| Compound | Symmetry | System | Functional | Remark | Atomic volume [Å3/atom] | expt. |
|---|---|---|---|---|---|---|
| tetragonal perovskite PbTiO3 | - | pressurized to 16 GPa | DFT (LDA) | - | 11.0 | PbTiO3 (P4mm) at ambient pressure: volume 12.62 Å³/atom (298 K, diffraction) |
| cubic GeNiSi | F-43m | - | PET-MAD-S 1.6 (machine-learned potential) | - | 14.1 | - |
| AuGaF4 | Cmmm | - | r²SCAN+D3(BJ) | - | 14.6 | - |
| hexagonal strontium lead phosphide (SrPbP) | P-6m2 | pressurized to 4 GPa | PET-OMat-S (machine-learned potential) | - | 27.2 | - |
| M-YTaO4 | C2/c | - | MACE-MPA-0+D3(BJ) (machine-learned potential) | - | 12.4 | YTaO4 (P2/c): volume 12.21 Å³/atom (diffraction) |
| rhombohedral zirconium molybdenum nitride (ZrMoN2) | R-3m | - | MACE-MPA-0 (machine-learned potential) | - | 11.3 | - |
| Sn7Si5 | P3m1 | +1.2% uniaxial strain along [11-20] | GFN1-xTB (tight binding) | - | 28.4 | - |
| orthorhombic Ta3Mo5 intermetallic | Pmmm | +1.5% (010) biaxial strain | DFT-PBEsol | - | 16.4 | - |
| trigonal WMoAl10 intermetallic | P312 | uniaxial strain ε = +0.75% along [1-100] | DFT-r2SCAN | - | 15.2 | - |
| trigonal indium gallium aluminum nitride (InGaAl4N6) | P3m1 | - | DFT-PBEsol | - | 11.4 | - |
| cubic zinc cadmium cobalt oxide (ZnCdCo4O8) | F-43m | - | DFT-PBE | - | 10.2 | - |
| monoclinic Ni3Au3Sn2 intermetallic | Pm | - | DFT-PBEsol | - | 15.4 | - |
| trigonal cobalt manganese telluride (CoMn3Te4) | P-3m1 | - | DFT-PBEsol | not the ground state | 19.4 | - |
| tetragonal lithium gold fluoride (LiAuF2) | P4/mmm | - | DFT-PBE | - | 17.3 | - |
| tetragonal ZrAl3 | - | pressurized to 10 GPa | DFT (LDA) | - | 15.3 | ZrAl3 (I4/mmm) at ambient pressure: volume 17.26 Å³/atom (diffraction) |
| fluorite-type SnO2 | - | - | DFT-PBE | - | 11.4 | SnO2 (P42/mnm): volume 11.91 Å³/atom (diffraction) |